First-principles data

Crystal	Space group	System	experimental value	Functional	Bulk modulus B [GPa]
Ge2BiSbTe5	P1	P1 configuration, 67% heteroatomic pairs	-	SevenNet-l3i5 (machine-learned potential)	23
MoGeSi	Pmc2_1	-	-	PET-OMAD-S (machine-learned potential)	179
HfCo2Cu	P3m1	-	-	MACE-MPA-0 (machine-learned potential)	114
B2 WMo	Pm-3m	-	-	vdW-DF-C09	308
löllingite (iron diarsenide)	-	-	-	LDA	169
GaAl6As7	I-4m2	-	-	PET-OMat-S+D3(BJ) (machine-learned potential)	72
Hf2Zr3N5	R-3m	-	-	PET-OMAD-S (machine-learned potential)	253
CrN (chromium nitride)	I4/mmm	-	CrN (Pnma): bulk modulus = 243 GPa (zero-pressure modulus from compression)	MACE-MPA-0 (machine-learned potential)	146
TiSiO4 (titanium orthosilicate)	Cmmm	-	-	RPBE+U	220
ZrHfSi2	Pm	-	-	MACE-MPA-0 (machine-learned potential)	153
PtIrGeSi	Pm	-	-	PET-OMat-S (machine-learned potential)	176
LiCd	Pm-3m	at a pressure of 1 GPa	-	PBE	35